Simulation summary

## Sc2AgSn (space group F-43m)
GGA-PBE results
formation energy from the elements: -0.08 eV atom⁻¹

## SnSiO4 (space group P63mc)
GGA-PBEsol results
remark: doubtful: it includes the strain energy of another functional's geometry
formation energy from the elements: -1.98 eV atom⁻¹

## hexagonal Cu1 In1 S2 (space group P6$_3$/mmc, no. 194)
SevenNet-l3i5 (machine-learned potential) results
formation energy from the elements: -0.39 eV atom⁻¹
experimental value: Cu1 In1 S2 (I-42d): formation enthalpy -222 kJ/mol (give or take 0.034, from 902 to 1,110 K, by Knudsen-cell mass spectrometry)

## monoclinic Cl4 Cu1 In1 (space group P2/m, no. 10)
PBE+D3(BJ) results
formation energy from the elements: -0.91 eV atom⁻¹

## cubic Ni1 Pt1 (space group Pm$\bar{3}$m, no. 221)
r²SCAN results
formation energy from the elements: -0.01 eV atom⁻¹
experimental value: Ni1 Pt1 (P4/mmm): formation enthalpy -19 kJ/mol (298 K, calorimetry)

## trigonal Ni1 Pt1 S2 (space group P$\bar{3}$m1, no. 164)
GGA-PBEsol results
formation energy from the elements: -0.19 eV atom⁻¹

## Cd1 Te1
PBEsol+D3(BJ) results
formation energy from the elements: -0.20 eV atom⁻¹
experimental value: formation enthalpy -100 kJ/mol (zincblende)

## orthorhombic ordered Hf$_{0.75}$Ti$_{0.25}$N (space group Imm2, no. 44)
GGA-PBE results
remark: doubtful: it includes the strain energy of another functional's geometry
formation energy from the elements: -1.84 eV atom⁻¹

## orthorhombic Li1 Na1 S6 Ta2 (space group Cmmm, no. 65)
MACE-MPA-0 (machine-learned potential) results
formation energy from the elements: -0.86 eV atom⁻¹

## MoWS2Se2 (space group P3m1)
PBE+D3(BJ) results
formation energy from the elements: -0.79 eV atom⁻¹

## rhombohedral Ca1 I1 P1 Zn1 (space group R3m, no. 160)
r2SCAN+SOC results
remark: doubtful: it includes the strain energy of another functional's geometry
formation energy from the elements: -1.12 eV atom⁻¹

## cubic In2 N1 V3 (space group P4$_1$32, no. 213)
PET-OMat-S (machine-learned potential) results
formation energy from the elements: -0.13 eV atom⁻¹

## CdZnGa4O8 (space group F-43m)
TPSS results
formation energy from the elements: -1.76 eV atom⁻¹

## orthorhombic C1 Cr1 N2 W2 (space group Amm2, no. 38)
GGA-PBEsol results
formation energy from the elements: -0.35 eV atom⁻¹

## trigonal Au1 Cu7 In4 (space group P$\bar{3}$m1, no. 164)
GGA-PBEsol results
formation energy from the elements: 0.03 eV atom⁻¹

## YSc2Ga2N5 (space group R3m)
GGA-PBEsol results
formation energy from the elements: -1.21 eV atom⁻¹

## tetragonal Al1 Fe2 Rh1 (space group P4/mmm, no. 123)
LDA results
remark: doubtful: it includes the strain energy of another functional's geometry
formation energy from the elements: -0.16 eV atom⁻¹

## Co2PtRuSi4 (space group Pm)
GGA-PBEsol results
formation energy from the elements: -0.67 eV atom⁻¹

## triclinic B4 Li6 Mn1 O10 (space group P$\bar{1}$, no. 2)
PBE+U results
formation energy from the elements: -2.63 eV atom⁻¹

## rhombohedral Mg2 Nd1 Ni9 (space group R$\bar{3}$m, no. 166)
GGA-PBE results
formation energy from the elements: -0.25 eV atom⁻¹

## hexagonal As1 C2 Cl1 Co4 (space group P$\bar{6}$m2, no. 187)
LDA results
remark: doubtful: it includes the strain energy of another functional's geometry
formation energy from the elements: 0.07 eV atom⁻¹

## rhombohedral C2 Hf1 Si1 (space group R3m, no. 160)
LDA results
formation energy from the elements: -0.02 eV atom⁻¹

## 211 MAX phase Nb$_2$AlC
GGA-PBEsol results
formation energy from the elements: -0.59 eV atom⁻¹

## tetragonal Eu2 Ga12 Ni1 (space group P4/nbm, no. 125)
PBE+U results
formation energy from the elements: -0.35 eV atom⁻¹